Formula  Symmetry  observed  Functional  Atomic volume [Å^3/atom]
KLiTa2O6  R3  -  r²SCAN+D3(BJ)-ATM  12.2
alpha-titanium  -  volume = 17.66 Å³/atom (diffraction)  PET-OMAD-S (machine-learned potential)  16.7